{"formula": "SrPd2Ge2", "sg": "I4/mmm, no. 139", "xc": "DFT (PBEsol)", "volume per atom [Å3/atom]": 19.5}
{"formula": "ordered Ga0.6Al0.4Sb", "sg": "R3m, no. 160", "xc": "DFT (PBE)", "volume per atom [Å3/atom]": 30.1}
{"formula": "Pd3Zn3SnGe", "sg": "Pm, no. 6", "case": "under biaxial strain of +2.4% in the (001) plane", "xc": "PET-OMat-S (machine-learned potential)", "volume per atom [Å3/atom]": 16.3}
{"formula": "Si5CGe4", "sg": "R3m", "case": "+3% biaxial strain in the (0001) plane", "xc": "DFT (PBEsol)", "volume per atom [Å3/atom]": 19.9}
{"formula": "PdNiIn", "sg": "P4/nmm", "xc": "DFT (PBEsol)", "volume per atom [Å3/atom]": 15.6}
{"formula": "Sn2SSe3", "sg": "P3m1", "xc": "SevenNet-0+D3(BJ) (machine-learned potential)", "volume per atom [Å3/atom]": 24.0}
{"formula": "ZrHf2TiS8", "sg": "C222", "case": "+2% uniaxial strain along [001]", "xc": "DFT (LDA)", "volume per atom [Å3/atom]": 20.7}
{"formula": "Au2CuInBi", "sg": "P3m1", "xc": "DFT (r2SCAN)", "volume per atom [Å3/atom]": 21.1}
{"formula": "Pb4Zn2SeTe5", "sg": "Pm, no. 6", "case": "+0.5% strain applied along the [100] axis", "xc": "DFT (PBE)", "volume per atom [Å3/atom]": 34.7}
{"formula": "ZrTi4N5", "sg": "I4/m", "case": "-2.4% uniaxial strain along [100]", "xc": "PET-MAD-S 1.6 (machine-learned potential)", "volume per atom [Å3/atom]": 10.0}
{"formula": "Pb6S3SeTe2", "sg": "C2/m, no. 12", "case": "+1.6% strain applied along the [100] axis", "xc": "DFT (PBE)", "volume per atom [Å3/atom]": 30.4}
{"formula": "polar orthorhombic ZrO2", "xc": "PET-MAD-S 1.6+D3(BJ) (machine-learned potential)", "volume per atom [Å3/atom]": 11.3, "lab value": "volume = 11.28 Å³/atom (diffraction)"}
{"formula": "HfCl4", "sg": "P2/c", "case": "-1.5% biaxial strain in the (001) plane", "xc": "PBE+D3(BJ)", "volume per atom [Å3/atom]": 26.7, "lab value": "unstrained HfCl4 (P2/c): volume = 27.35 Å³/atom (diffraction)"}
{"formula": "TeSnO4", "sg": "Cmmm, no. 65", "xc": "PET-OMAD-S (machine-learned potential)", "volume per atom [Å3/atom]": 13.5}
{"formula": "ordered InP0.5As0.5", "sg": "I-42d, no. 122", "case": "+1.5% strain applied along the [001] axis", "xc": "DFT (PBE)", "volume per atom [Å3/atom]": 28.1}
{"formula": "forsterite (Mg2SiO4)", "case": "-3% strain applied along the [100] axis", "xc": "PET-OMat-S (machine-learned potential)", "volume per atom [Å3/atom]": 10.5, "lab value": "unstrained Mg2SiO4 (Pnma): volume = 10.37 Å³/atom (295 K, diffraction)"}
{"formula": "ordered Al0.75Ga0.25P", "sg": "Cm, no. 8", "xc": "DFT (PBEsol)", "volume per atom [Å3/atom]": 20.4}
{"formula": "W2Mo5", "sg": "C2/m, no. 12", "xc": "DFT (PBEsol)", "volume per atom [Å3/atom]": 15.5}
{"formula": "ZrNb3Al2C2", "sg": "P3m1, no. 156", "case": "pressure: 3 GPa", "xc": "DFT (r2SCAN)", "volume per atom [Å3/atom]": 14.9}
{"formula": "MnNb2O6", "sg": "P4_2/mnm, no. 136", "xc": "DFT (PBEsol)", "volume per atom [Å3/atom]": 11.5, "lab value": "MnNb2O6 (Pbcn): volume = 11.73 Å³/atom (diffraction)"}
{"formula": "Se", "sg": "Pmma, no. 51", "case": "under biaxial strain of +1.5% in the (010) plane", "xc": "PET-OMat-S (machine-learned potential)", "remark": "doubtful: it relaxed to a cell whose proportions differ from the given one's by over 8%", "volume per atom [Å3/atom]": 26.5, "lab value": "unstrained Se (P21/c): volume = 30.28 Å³/atom (diffraction)"}
{"formula": "bcc Si", "sg": "Im-3m", "xc": "DFT (PBE)", "volume per atom [Å3/atom]": 14.6, "lab value": "Si (Fd-3m): volume = 20.02 Å³/atom (diffraction)"}
{"formula": "BaHfZn2", "sg": "P4/mmm", "case": "-1% uniaxial strain along [110]", "xc": "DFT (PBE)", "volume per atom [Å3/atom]": 24.2}
{"formula": "CsO3Cl", "sg": "R3m, no. 160", "case": "under biaxial strain of +0.75% in the (11-20) plane", "xc": "PBE+D3(BJ)", "volume per atom [Å3/atom]": 20.8, "lab value": "unstrained CsO3Cl (R3m): volume = 19.67 Å³/atom (298 K, diffraction)"}